{"compound": "hexagonal Nb3TiSi2Sn2", "space_group": "P-6m2, no. 187", "method": "r²SCAN", "V/N [A^3/atom]": 19}
{"compound": "monoclinic CoPtNi4Al8", "space_group": "P2/m, no. 10", "method": "MACE-MPA-0 (machine-learned potential)", "heat of formation [eV per atom]": -0.6}
{"compound": "α-tin", "method": "MS0", "V/N [A^3/atom]": 35, "expt.": "volume 34.19 Å³/atom (diffraction)"}
{"compound": "tetragonal SrAu2GaAl", "space_group": "I-4m2, no. 119", "method": "GGA-PBEsol", "DOS within ~0.2 eV of EF [states/eV per atom]": 0.486, "arithmetic mean of the Voigt and Reuss shear moduli [GPa]": 24.44, "VRH Young's modulus [GPa]": 66.56, "elastic stiffness constant C11 [GPa]": 108.2, "elastic stiffness constant C12 [GPa]": 55.34, "elastic stiffness constant C13 [GPa]": 72.39}
{"compound": "tetragonal PdAu6Al", "space_group": "I4/mmm, no. 139", "method": "GGA-PBEsol", "heat of formation [eV per atom]": -0.2}
{"compound": "BC8 germanium", "method": "GFN1-xTB (tight binding)", "minimum optical phonon frequency ω_min at the Γ point (imaginary modes negative) [cm⁻¹]": 75.42}
{"compound": "orthorhombic MgPd4Zn2Ga", "space_group": "Amm2, no. 38", "method": "BEEF-vdW", "DOS within ~0.4 eV of EF [states/eV per atom]": 0.314}
{"compound": "cubic Cs2NiF6 (cesium hexafluoronickelate(IV))", "space_group": "Fm-3m, no. 225", "method": "GGA-PBEsol", "hole conductivity effective mass (directional harmonic mean) [mₑ]": 4.262}
{"compound": "rhombohedral Ag6Sn", "space_group": "R-3m, no. 166", "method": "GGA-PBEsol", "heat of formation [eV per atom]": 0.0}
{"compound": "orthorhombic V2Pt3", "space_group": "Immm, no. 71", "system": "under 4.5 GPa", "method": "BEEF-vdW", "V/N [A^3/atom]": 14}
{"compound": "triclinic C24H15F6O8NS8", "space_group": "P-1, no. 2", "method": "DFT-LDA", "CBM effective mass [mₑ]": 3.13}
{"compound": "triclinic C36H22Br3N10", "space_group": "P-1, no. 2", "system": "under 0.5 GPa", "method": "r2SCAN+D3(BJ)", "theoretical band gap [eV]": 0.0}
{"compound": "orthorhombic lanthanum tantalate", "system": "+3% [100] uniaxial strain", "method": "HSE", "theoretical band gap [eV]": 4.6}
{"compound": "monoclinic MgZnZr2P4O16", "space_group": "C2/m, no. 12", "method": "WC", "remark": "doubtful: it includes the strain energy of another functional's geometry", "heat of formation [eV per atom]": -2.5}
{"compound": "CaMg2CrSe4", "space_group": "Fmmm", "method": "GGA-PBEsol", "remark": "not the ground state; doubtful: it relaxed to a cell whose proportions differ from the given one's by over 8%", "magnetization M [μ_B/atom]": 0.0}
{"compound": "orthorhombic LiTaO3 (lithium tantalate)", "space_group": "Cmmm, no. 65", "method": "AM05", "hole conductivity effective mass (directional harmonic mean) [mₑ]": 2.041}
{"compound": "trigonal ScAl3S4F4", "space_group": "P3m1, no. 156", "method": "HSE06+D3", "bulk modulus B0 [GPa]": 26}
{"compound": "tetragonal SrLa2Nb2O9", "space_group": "I4/mmm, no. 139", "method": "rMS-RPBEl", "CBM effective mass [mₑ]": 0.43}
{"compound": "In2B2PSb3", "space_group": "P-4m2", "method": "PET-OMat-S (machine-learned potential)", "bulk modulus B0 [GPa]": 64}
{"compound": "tetragonal Pb2FeTaO6 (lead iron tantalate)", "space_group": "P4/mmm, no. 123", "method": "r²SCAN", "remark": "not the ground state", "DOS within ~0.2 eV of EF [states/eV per atom]": 0.112, "spin polarization near the Fermi level [%]": -64.21, "highest spin moment of any atom [μB]": 4.078, "expt.": "Pb2FeTaO6 (alloy, R3m): ordered moment 3.08 μB (for Fe, 10 K, neutron powder diffraction)"}
{"compound": "hexagonal Sc3RuIr2Ga3", "space_group": "P-62m, no. 189", "method": "GGA-PBEsol", "heat of formation [eV per atom]": -0.8}
{"compound": "tetragonal Ti3RuZn2", "space_group": "P4/mmm, no. 123", "method": "PET-OMat-S (machine-learned potential)", "V/N [A^3/atom]": 15}
{"compound": "monoclinic Pd2SeS3", "space_group": "P21, no. 4", "system": "-2.4% isotropic strain within the (001) plane", "method": "rVV10", "V/N [A^3/atom]": 21}
{"compound": "tetragonal MoNi2Si2", "space_group": "I4/mmm, no. 139", "method": "GGA-PBEsol", "minimum optical phonon frequency ω_min at the Γ point (imaginary modes negative) [cm⁻¹]": 144.9}